Within r²SCAN+rVV10, rhombohedral Cs₂Ba₄Ag₂Au₂₁ [R3̄m] is found to have a D_calc of 12.48 g cm⁻³, an E_compound − E_competing phases of 45 meV/atom, a cohesive energy of 3.72 eV per atom and an electronic density of states at the Fermi level N(EF) of 0.44 per eV per atom.
monoclinic LiCrSi₂O₆ [P2₁/c] was studied in r²SCAN+U, where its bulk modulus K equals 108 GPa.
tetragonal TaAl₂Ge [I4/mmm] was studied in r²SCAN, where its D_calc equals 8.12 g cm⁻³, its E_compound − E_competing phases equals 151 meV/atom, its cohesive energy equals 4.91 eV per atom and its electronic density of states at the Fermi level N(EF) equals 0.34 per eV per atom.
rhombohedral lanthanum oxynitrate [R32] was studied in HSE, where its calculated smallest valence-to-conduction band separation at the same k-point equals 3.28 eV and its calculated Eg^SOC equals 3.18 eV.
Within r²SCAN, CsHf4O7N [C2/c] is found to have an atomic volume of 17.7 Å³ per atom.
orthorhombic LaThGeSi₃ [Imm2] was studied in HSE, where its enthalpy of formation equals -0.66 eV per atom.
Within r²SCAN+rVV10, rhombohedral Na₃(OH)Te [R3m] is found to have an enthalpy of formation of -1.29 eV per atom.
monoclinic ZrO2 [P21/c] (temperature: 1000) was studied in PET-MAD, where its spread in axial thermal expansivity (largest minus smallest) from 300 to 1000 K, by molecular dynamics with a foundation-model potential equals 11.2 10⁻⁶/K.
Within HSE, cubic scandium(III) selenide [Ia3̄] is found to have a calculated smallest valence-to-conduction band separation at the same k-point of 2.04 eV and a calculated Eg^SOC of 1.93 eV. Measurements on Sc2Se3 (Fddd) find a band gap of 2.13 eV.
Within r²SCAN, the (100) surface of TaNi5PtTe2 [C2/m] (remark: on (100), next to Pt) is found to have a kinetic barrier to dissociative adsorption of H₂O gas with the r2SCAN meta-GGA of 1.13 eV, an energy barrier for H₂O dissociation from the molecularly adsorbed state (r²SCAN) of 1.29 eV, a transition-state energy ETS for dissociative adsorption of H₂O (r²SCAN) of 1.13 eV and a r2SCAN energy of H₂O fragments coadsorbed on neighboring sites of 0.64 eV.
triclinic Be₂GeSi₇O₁₈ [P1] was studied in HSEsol, where its enthalpy of formation equals -2.83 eV per atom.
Within r²SCAN+rVV10, tetragonal Hf₇Ni₈Sn₄Sb₄ [I4̄m2] is found to have a calculated band-gap energy of 0.59 eV.
tetragonal Al₂CTe [I4̄2d] was studied in r²SCAN, where its D_calc equals 4.31 g cm⁻³, its E_compound − E_competing phases equals 103 meV/atom and its cohesive energy equals 4.53 eV per atom.
The (011̄) surface plane of triclinic TiGeF₆ [P1] was studied in r²SCAN, where its surface formation energy equals 0.17 J m⁻².
tetragonal bismuth oxyselenide [I4/mmm] was studied in r²SCAN+rVV10, where its calculated smallest valence-to-conduction band separation at the same k-point equals 1.84 eV and its calculated Eg^SOC equals 0.60 eV.
rock-salt yttrium antimonide [Fm3̄m] was studied in r²SCAN+rVV10, where its atomic volume equals 29.6 Å³ per atom. In experiments on it, the volume is 29.28 Å³/atom (diffraction).
Within r²SCAN, the (101̄1) surface plane of hexagonal Cs₃K₃Ge₄O [P6₃mc] (remark: may be polar) is found to have a surface formation energy of 0.29 J m⁻².
Within r²SCAN, the (010) surface of ScAlTiO5 [Pnma] is found to have a surface formation energy of 1.13 J m⁻².
Within GGA-PBEsol, Sr3Ga2Ge4O14 [P321] is found to have an enthalpy of formation of -2.21 eV per atom.
Within r²SCAN, tetragonal BaNb₄O₃N₂ [I4/mmm] is found to have an enthalpy of formation of -1.93 eV per atom.
cubic BaSrAlSbO₆ [F4̄3m] was studied in r²SCAN, where its enthalpy of formation equals -2.73 eV per atom.
Within r²SCAN, orthorhombic Fe₄Ir₃Al [Pmmm] is found to have a G of 119 GPa and a Young's modulus of 304 GPa.
The (01-12) surface of Th2O2S [P-3m1] was studied in r²SCAN, where its surface formation energy equals 0.98 J m⁻².
Within r²SCAN, the (110) surface of Y2Cu2O5 [Pna21] is found to have a surface formation energy of 1.12 J m⁻².